Ta$_{4}$MgLiO$_{12}$ (Pmmm) / r2SCAN meta-GGA / net magnetization: 0.00 μB per atom
Be2TeSe (R3m) / vdW-DF-cx / net magnetization: 0.00 μB per atom
Li3AgTe2 (Pn-3m) / r2SCAN meta-GGA / net magnetization: 0.00 μB per atom
Rh$_{2}$CsP$_{2}$ (I4/mmm) / r2SCAN+rVV10 / net magnetization: 0.00 μB per atom
AgPo2Br (P21/c) / r2SCAN+rVV10 / net magnetization: 0.00 μB per atom
NbIn$_{2}$LiO$_{6}$ (R3) / r2SCAN+rVV10 / net magnetization: 0.00 μB per atom
TiPb$_{3}$O$_{6}$ (R3) / r2SCAN+rVV10 / net magnetization: 0.00 μB per atom
RhBaGe$_{3}$ (I4mm) / DFT (PBE) / net magnetization: 0.00 μB per atom
SnSrS$_{3}$ (Pnma) / r2SCAN+rVV10 / net magnetization: 0.00 μB per atom
NiErGe$_{3}$ (Cmmm) / r2SCAN meta-GGA (remark: 4f moments left out) / net magnetization: 0.00 μB per atom
LuTeCl (C2/m) / vdW-DF-cx / net magnetization: 0.00 μB per atom
Ni$_{2}$MgTbSb$_{2}$ (P$\bar{4}$m2) / r2SCAN meta-GGA (remark: 4f moments left out) / net magnetization: 0.00 μB per atom
Al$_{2}$TeS$_{2}$ (I4$_{1}$md) / r2SCAN+rVV10 / net magnetization: 0.00 μB per atom
rutile SnO2 (P42/mnm) / r2SCAN meta-GGA / net magnetization: 0.00 μB per atom
PaAlSi2 (P-3m1) / r2SCAN meta-GGA / net magnetization: 0.00 μB per atom
Bi$_{2}$P$_{4}$O$_{13}$ (C2/c) / r2SCAN meta-GGA / net magnetization: 0.00 μB per atom
Y$_{2}$O$_{2}$ICl (P4mm) / r2SCAN+rVV10 / net magnetization: 0.00 μB per atom
Ga$_{7}$Fe$_{13}$Mn$_{5}$Ge$_{3}$ (Pmm2) / r2SCAN meta-GGA / net magnetization: 1.72 μB per atom
TiTaS4 (C2/m) / r2SCAN+rVV10 / net magnetization: 0.00 μB per atom
CuBa (P6$_{3}$/mmc) / DFT (PBE) / net magnetization: 0.00 μB per atom
LaY2Cu3Si3 (P-6m2) / r2SCAN meta-GGA / net magnetization: 0.00 μB per atom
cubic perovskite strontium cobaltate / r2SCAN+U / net magnetization: 0.58 μB per atom; vs measured: saturation moment per atom = 0.5 μB (cubic perovskite)
BiTlO$_{2}$ (C2/c) / r2SCAN+rVV10 / net magnetization: 0.00 μB per atom
Nb$_{2}$O$_{3}$Br$_{4}$ (C2) / r2SCAN+rVV10 / net magnetization: 0.00 μB per atom